According to PBE, AlInMnNi (space group P4/mmm) (+3% (001) biaxial strain, out-of-plane dimension fixed) has a magnetic moment of 0.8 μB per atom.
According to SevenNet-l3i5 (machine-learned potential), Rb2ZnCoCl6 (space group P-3m1) has an elastic constant C11 of 25.41 GPa, an elastic constant C12 of 10.81 GPa, an elastic constant C13 of 5.58 GPa, an elastic constant C33 of 43.92 GPa and an elastic constant C44 of 0.18 GPa.
According to r2SCAN, a two-dimensional crystal of TiSnS4 has an electron affinity of 6.3 eV.
At the PBE+D3(BJ) level, Hg3S2Se (space group C2) shows an electron effective mass of 0.73 electron masses.
At the LDA level, Pt2GeSi (space group Pmc2_1) (uniaxial strain ∥ [010]: -0.75%) shows a longest distance from Si to its first shell of neighbours of 2.946 Å and a mean transverse strain of 0.258 %.
According to r2SCAN, SiGe (space group I-4m2) (uniaxial strain ∥ [110]: +3%) has an energy relative to the unstrained cell of 7.338 meV/atom and a uniaxial stress, positive in tension of 3.684 GPa.
At the revTPSS level, tetragonal lead titanate (+1.6% (001) biaxial strain, out-of-plane dimension fixed) shows an energy relative to the unstrained cell of 6.207 meV/atom and a mean in-plane stress, positive in tension of 5.753 GPa.
At the LDA level, SnSi2 (space group Fm-3m) shows a density of states within about 0.2 eV of the Fermi level of 0.619 states/eV per atom and a mean Fermi velocity of 10.29 10⁵ m/s.
At the r²SCAN+rVV10 level, CuAuClI (space group Pmm2) shows a calculated smallest direct gap of 0.219 eV.
At the r2SCAN level, HgSn4S2Te3 (space group I4mm) (at 1 GPa) shows a volume of 28 Å³ per atom.
At the PBEsol level, Mg6O5S (space group P2/m) (uniaxial strain ∥ [010]: -0.75%) shows a lattice constant a of 5.433 Å, a lattice constant b of 3.081 Å, a lattice constant c of 7.623 Å, a density of 3.357 g/cm³, a mean distance to the nearest neighbour of 2.127 Å and a shortest distance from Mg to its first shell of neighbours of 2.073 Å.
At the PBE+U level, Ag2FeNiO4 (space group C2/c) shows a volume of 12 Å³ per atom.
At the PET-OMAD-S (machine-learned potential) level, ZrMoCN (space group R3m) shows a volume of 11 Å³ per atom.
In experiments on unstrained Sn (I41/amd), the volume is 27.06 Å³/atom (298 K, diffraction). At the PBEsol level, white tin (tin) (+1% isotropic strain within the (001) plane) shows a volume of 27 Å³ per atom.
At the PBEsol level, BaSrZrSnO6 (space group F-43m) (-1.2% isotropic strain within the (001) plane) shows a calculated band gap of 4.5 eV.
At the PW91 level, W3VSi8 (space group C2/m) (remark: doubtful: it includes the strain energy of another functional's geometry) shows a formation energy of -0.3 eV per atom.